Computed values

When Bi substituting for Te (site 2 of 4) in Tl2SnTe5 in Fmmm, No. 69 (site fraction 1/20) is calculated with GGA-PBEsol (remark: doubtful: the k-mesh, or the interpolation on it, may be too coarse), the lattice constant a is 11.62 Å and the lattice constant b is 11.70 Å.
We ran PBEsol+DMFT on P substituting for O (5-fold site) in perovskite YTiO3 in Pnma, No. 62 (site fraction 1/24) and found that its largest lasting moment of a d shell in the paramagnet is 0.900 μB and its largest instantaneous moment of a d shell is 1.390 μB.
When a (001)-oriented EuIrSn2 surface in Cmcm, No. 63 (3.7 Å slab) is calculated with PET-OMat-S (machine-learned potential), the surface energy is 0.9 J/m2.
We ran r²SCAN on a (100)-oriented FePd2Ni5 surface in I4/mmm, No. 139 (9.1 Å slab) and found that its magnetic moment is 1.0 μB/atom.
We ran PET-OMAD-S (machine-learned potential) on Si substituting for C (site 2 of 6) in Ta3TiV2C6 in P3m1, No. 156 (site fraction 1/24) and found that its substitution energy is 3.5 eV.
We ran r²SCAN on Ta substituting for Ca in scheelite-type CaMoO4 in I41/a (1 in 4) and found that its lattice constant c is 11.03 Å, its mean distance from the doped site to its 8 nearest neighbours is 2.132 Å and its change in volume per atom is -8.844 %.
We ran r2SCAN+SOC on a (10-10)-oriented La6In2Al surface in P-62m, No. 189 (21.9 Å slab) and found that its density of states within about 0.2 eV of the Fermi level is 1.361 states/eV per atom.
We ran GGA-PBEsol on Ru substituting for Sn in ilmenite CdSnO3 in R-3, No. 148 (site fraction 1/8) and found that its net spin moment of the cell is 2.073 μB and its largest spin moment on one atom is 1.474 μB.
When N substituting for O (site 1 of 4) in CdZn6O7 in C2, No. 5 (7.14% N doping) is calculated with HSE, the lattice constant a is 10.38 Å, the lattice constant b is 4.621 Å, the lattice constant c is 7.373 Å, the mean distance from the doped site to its 4 nearest neighbours is 2.052 Å and the change in volume per atom is 0.311 %.
When a neutral interstitial Cu atom in Lu2GeSiO7 in Cm, No. 8 (33-atom simulation cell) is calculated with BEEF-vdW, the net spin moment of the cell is 0.999 μB and the largest spin moment on one atom is 0.225 μB.
We ran optB86b-vdW on a (001)-oriented Ir2Rh surface in Immm, No. 71 (8.1 Å slab) and found that its theoretical band gap is 0.0 eV.
When a (100)-oriented Y3Ir surface in Pnma, No. 62 (10.7 Å slab) is calculated with TM, the theoretical band gap is 0.0 eV. As measured, bulk Y3Ir (Pnma) has a band gap of 0 eV (metallic, no gap).